Computed values

formula  symmetry  case  theory  remark  result  experimental value
Ba7Ir2S12Sr  R32  -  PBEsol  -  volume 25.5 Å³/atom  -
TiSiC2  P-4m2  (100) surface, 14.3 Å film  PBEsol  -  electron affinity 3.84 eV  -
Br3CsIn (010) surface  P-1  22.5 Å film  HSE06  -  electron affinity 2.72 eV  -
Rb2MgFeH6  P-3m1  (11-20) surface, 6.0 Å film  HSE12s  -  electron affinity 1.37 eV  -
Hg4Mg8SSe4Te7  P3m1  -  r2SCAN  -  mean electron effective mass 0.09 m_e  -
Co5Si  P4/mmm  (110) surface, 3.6 Å film  HSE06  doubtful: the cells may be in different spin or electronic states, so their differences needn't come from the stated change  net magnetic moment 1.52 μB/atom  -
Cd6Te7Zn  R3m  neutral interstitial O atom, 42-atom cell, from the pure elements  vdW-DF2  doubtful: it includes the strain energy of another functional's geometry  formation energy -0.67 eV  -
NiO6Ta2  P42/mnm  -  HSE06  -  calculated widest gap near the Fermi level 4.283 eV; calculated gap between filled and empty levels 4.283 eV; largest spin moment on one atom 1.735 μB  ordered moment 1.6 μB (for Ni, 1.5 K, neutron powder diffraction)
D019 WIr3  P63/mmc  (0001) surface, 6.6 Å film  optB88-vdW  -  density of states within about 0.2 eV of the Fermi level 0.683 states/eV per atom  -
CrCuO3SSr2  P4/nmm  -  PBEsol  -  volume 14.2 Å³/atom  -
GeNi7PdSi7  Pm  neutral Si vacancy (site 3 of 7), 32-atom cell  r2SCAN  -  mean outward shift of the defect site's first shell of neighbours 0.014 Å; largest shift of a host atom 0.138 Å  -
S3Ti  P21/m  S-site In (site 1 of 3), 1 in 24  r²SCAN+rVV10  -  mean distance from the doped site to its nearest neighbour 2.637 Å; change in volume per atom 3.805 %  -
Al3GaNPAs2  Cm  -  GFN1-xTB (tight binding)  -  shear modulus (Hill average) 34.55 GPa; Young's modulus (Hill average) 89.22 GPa; energy of mixing from Ga4NPAs2 and Al4NPAs2 in the I-42m structure -35.40 meV/atom; Poisson's ratio (Hill average) 0.291; Vickers hardness (empirical estimate) 5.217 GPa; longitudinal speed of sound in a polycrystal 5.574 km/s  -
CuGaZr4  P4/mcc  -  PET-OMat-S (machine-learned potential)  -  formation energy -0.27 eV/atom  -
AsBr6Fr2Na (110) surface  Fm-3m  15.6 Å film  HSE12  -  electron affinity 3.18 eV  -
Ga3La2Pt4Si  P-4m2  neutral Pt on the Ga site (5-fold site), 30-atom cell, from the pure elements  r2SCAN  -  formation energy 1.05 eV  -
LaO7Ti3  P21/m  O-site S (site 5 of 7), 1 in 28  PBEsol  doubtful: the average over energy may be far from the value at the Fermi level itself, and can even change the other way  density of states within about 0.4 eV of the Fermi level 0.294 states/eV per atom  -
AtLaO  P4/nmm  2D form, 1 layer  rev-vdW-DF2  -  ionization energy 6.13 eV  -
LuAgSn  P31m  Ga substituting for Sn (next to 3 Ag and 6 Lu), 1 in 9  r2SCAN  -  substitution energy 0.05 eV  -
Ba2O22Ti13  Cmce  O-site S (site 5 of 7), 1 in 44  r2SCAN  -  lattice constant a 11.70 Å; lattice constant b 10.07 Å; lattice constant c 14.13 Å; mean distance from the doped site to its 4 nearest neighbours 2.277 Å; change in volume per atom 1.700 %  -
AgGa2PtSr (100) surface  P4/nmm  4.4 Å film  HSE06  -  work function 3.22 eV  -
CoCu2Al4  R-3m  neutral Al-on-Cu antisite, 28-atom cell  r2SCAN  -  mean outward shift of the defect site's first shell of neighbours 0.037 Å; largest shift of a host atom 0.085 Å  -
NbRh  P4/mmm  Mn substituting for Rh, 1 in 16  HISS  -  density of states within about 0.4 eV of the Fermi level 0.580 states/eV per atom; spin polarisation near the Fermi level -2.20 %; largest spin moment on one atom 4.368 μB  -
CuGe2Sr2  C2/m  -  LDA  -  density of states within about 0.2 eV of the Fermi level 0.496 states/eV per atom  -